How well do first-principles methods describe BaCo2Si2O7 (C2/c)?

Volume. Calculations give 13.3 Å³/atom with r2SCAN+U. Experiment gives 13.22 Å³/atom (diffraction).